DFT results

Crystal; Space group; System; Method; Average volume per atom [Å³/atom]; observed
ruthenium cobalt palladium silicide (Ru2CoPdSi8); R3m, rhombohedral; -; SevenNet-l3i5 (machine-learned potential); 14.6; -
intermetallic Mo2Ni; Fm-3m, cubic; under 3 GPa; PET-OMat-S (machine-learned potential); 15.6; -
rubidium palladium selenide (Rb2Pd3Se4); Fddd, orthorhombic; under biaxial strain of +1.5% in the (001) plane; MACE-MPA-0+D3(BJ) (machine-learned potential); 26.4; -
tantalum niobium carbide (TaNb3C4); P-6m2, hexagonal; -; DFT (PBE); 13.2; -
zincblende beryllium sulfide; -; under uniaxial strain of -2% in the [001] direction; DFT (PBE); 14.4; -
SnSi3; P-4m2; -; SevenNet-0 (machine-learned potential); 23.3; -
Cs2NaScCl6; P4/mmm; at 8 GPa; DFT (PBEsol); 23.1; -
aluminum sulfide; R-3c, rhombohedral; under biaxial strain of +1% in the (0001) plane; DFT (PBE); 17.8; -
barium magnesium tin oxide (Ba3MgSn4O12); Pmm2, orthorhombic; -; DFT (PBEsol); 13.9; -
NbOS; Cmmm, orthorhombic; under 6 GPa; DFT (PBE); 15.1; -
1T-palladium diselenide; -; -; r²SCAN+rVV10; 19.9; PdSe2 (Pbca): volume 21.20 Å³/atom (diffraction)
ZrNbCN; P3m1, trigonal; -; DFT (PBEsol); 11.5; -
germanium dioxide; Fddd, orthorhombic; -; PBE+D3; 16.8; GeO2 (P42/mnm): volume 9.26 Å³/atom (diffraction)
strontium bismuth tantalum oxide (Sr2BiTaO6); P4/mmm, tetragonal; -; BLYP; 16.3; -
ZrSi3O8; C222, orthorhombic; -; SevenNet-l3i5+D3(BJ) (machine-learned potential); 10.0; -
sulvanite-type Cu3TaSe4; P-43m; -1.5% uniaxial strain along [111]; RPBE+U; 25.4; -
sodium magnesium phosphide (NaMgP); P63mc, hexagonal; under biaxial strain of +0.75% in the (0001) plane; PET-MAD-S 1.6 (machine-learned potential); 25.3; -
8H-zinc sulfide; -; under biaxial strain of -3% in the (0001) plane; PET-OMAD-S (machine-learned potential); 18.4; unstrained ZnS (8-layer polytype, P63mc): volume 19.71 Å³/atom (diffraction)
LaYGa2O6; P4/mmm; at 3 GPa; DFT (LDA); 10.9; -
SnGe2Si3N8; C2, monoclinic; under biaxial strain of -0.8% in the (001) plane; DFT (PBE); 11.2; -
β-quartz silica; -; under uniaxial strain of +0.5% in the [0001] direction; DFT (PBE); 14.0; unstrained SiO2 (P6222): volume 13.23 Å³/atom (diffraction)
NaLi5P2; P3m1; +2% biaxial strain in the (0001) plane; PET-OMAD-S (machine-learned potential); 16.3; -
nickel(II) sulfide; Fm-3m, cubic; -; CHGNet 0.3.0 (machine-learned potential); 13.1; NiS (R3m): volume 14.02 Å³/atom (diffraction)
NiAl5; P4/mmm; -; DFT (PBE); 15.0; -